With HISS, we obtain for CrTi3P4 [P2/m] (remark: not the ground state) a total magnetic moment per atom of 0.49 μB/atom.
With GGA-PBEsol, we obtain for orthorhombic SrCuO2 (pressurized to 20 GPa) a density of electronic states g(E) within roughly 0.2 eV on either side of the Fermi level of 0.162 states/eV per atom.
When Ar (solid, Fm-3m) is measured, the bulk modulus is 2.7 GPa (temperature above 0 K). Calculations on hcp argon with rVV10 yield a bulk modulus B of 5 GPa.
Calculations on CdBeTiSe4 [I-4] with GGA-PBEsol yield a ΔHf of -0.69 eV per atom.
Calculations on Nb8Re [I4/mmm] with GFN1-xTB (tight binding) yield a cell volume per atom of 18.5 Å³ per atom.
With TASK, we obtain for PtSeO4 [Cmcm] (pressurized to 7.5 GPa) a calculated Eg^dir of 0.851 eV.
Calculations on MgCd4SeTe4 [R3m] with HSE yield a calculated Eg^dir of 1.357 eV.
Experimentally, WAlO4 (C2/m) has a volume of 9.78 Å³/atom (diffraction). Calculations on WAlO4 [Pmmm] with GGA-PBEsol yield a cell volume per atom of 10.2 Å³ per atom.
Calculations on CrPt6Pb [P4/mmm] with PBEsol+SOC yield a density of electronic states g(E) within roughly 0.2 eV on either side of the Fermi level of 0.990 states/eV per atom, a maximum atom-resolved spin moment of 2.637 μB and a largest orbital moment magnitude on any atom of 0.196 μB.
Calculations on Nb2WReSe8 [Pmm2] with PBEsol+DMFT yield a largest local d moment surviving at long times in the paramagnet of 0.243 μB, a maximum instantaneous local moment of a d shell of 1.713 μB and a quasiparticle mass renormalization of 1.112.
Calculations on MoRuCoAl9 [R3] with GGA-PBEsol yield a ΔHf of -0.28 eV per atom.
With MACE-MPA-0 (machine-learned potential), we obtain for KBi2NbO6 [R3] a bulk modulus B of 69 GPa.
With rVV10, we obtain for Ti2ZrMoSe8 [C2/m] a density of electronic states g(E) within roughly 0.4 eV on either side of the Fermi level of 0.468 states/eV per atom, a spin polarisation near the Fermi level of 18.88 %, a Voigt–Reuss–Hill shear modulus of 22.00 GPa, an E_Hill of 54.68 GPa, a maximum atom-resolved spin moment of 1.176 μB and a polycrystalline Poisson's ratio ν (Hill average) of 0.242.
Calculations on ThSi2-type YSi2 [I41/amd] with rMS-RPBEl yield a density of electronic states g(E) within roughly 0.4 eV on either side of the Fermi level of 0.414 states/eV per atom.
With WC, we obtain for HfZrTi2Mn2Ru2 [P-4m2] (remark: doubtful) a spin polarisation near the Fermi level of -27.89 %.
Calculations on C4H3BrN2 [P21/c] with r²SCAN+D3(BJ) yield a calculated VBM–CBM gap of 3.38 eV.
Calculations on VTiSi4 [F222] ((001) in-plane biaxial strain of +3%) with HSE yield a density of electronic states g(E) within roughly 0.2 eV on either side of the Fermi level of 0.223 states/eV per atom.
Experimentally, unstrained AgAlO2 (P63/mmc) has a volume of 11.09 Å³/atom (diffraction). Calculations on 2H-silver aluminate ((11-20) in-plane biaxial strain of +2.4%) with TPSS yield a cell volume per atom of 11.6 Å³ per atom.
Calculations on CaMg5Se6 [C2/m] ((100) in-plane biaxial strain of +0.8%) with r²SCAN yield a cell volume per atom of 21.6 Å³ per atom.
Calculations on Zr2SiC [P63/mmc] with r²SCAN yield a D_calc of 5.695 g/cm^3, a nearest-neighbor distance averaged over all atoms of 2.446 Å, an a-axis lattice constant of 3.325 Å, a c lattice constant of 13.56 Å and an avg. NN distance at the Zr site (3 neighbors) of 2.313 Å.
Experimentally, Cu3SbS4 (I-42m) has a formation enthalpy of -248 kJ/mol (powder, 298 K, EMF). Calculations on Cu3SbS4 [Amm2] (Ima2 ordered phase) with SevenNet-l3i5 (machine-learned potential) (remark: doubtful: a label or description may not fit the structure that was computed) yield a ΔHf of -0.17 eV per atom.
With r²SCAN, we obtain for HfSi4C5 [R3m] a calculated Eg^dir of 1.427 eV.
Calculations on RbNa2Ag3P2 [R-3m] with PBEsol+D3 (remark: doubtful) yield an average electron effective mass of 0.26 m₀.
With PET-OMAD-S+D3(BJ) (machine-learned potential), we obtain for scandium thiophosphate [P-1] ((001) in-plane biaxial strain of -0.75%) a cell volume per atom of 19.6 Å³ per atom.